{"formula": "Be2KBO3F2", "sg": "No. 155", "case": "-0.8% strain applied along the [11-20] axis", "experiment": "unstrained Be2KBO3F2 (R32): optical gap 8.43 eV (UV absorption edge)", "xc": "HSE06@PBE", "theoretical energy band gap [eV]": 8.00}
{"formula": "In3AlSb2As2", "sg": "C2", "case": "+1.6% biaxial strain in the (100) plane, other dimensions held", "xc": "HSE06", "theoretical energy band gap [eV]": 0.35}
{"formula": "Al2BiLaO6", "sg": "No. 123", "xc": "HSE06@PBE", "theoretical energy band gap [eV]": 4.34}
{"formula": "TaNO", "sg": "C2/m", "experiment": "band gap 2.03 eV (powder, optical)", "xc": "HSE06@PBE", "theoretical energy band gap [eV]": 3.57}
{"formula": "PdNi3", "sg": "No. 225", "case": "P = 8 GPa", "xc": "PBEsol", "theoretical energy band gap [eV]": 0.00}
{"formula": "K2SeBr6", "sg": "Fm-3m", "xc": "PBE0@PBE", "theoretical energy band gap [eV]": 3.11}
{"formula": "AlIn2PAs2", "sg": "No. 119", "xc": "PBE0", "theoretical energy band gap [eV]": 1.74}
{"formula": "Li2SiO3", "sg": "Cmc21", "xc": "PBEsol", "theoretical energy band gap [eV]": 5.02}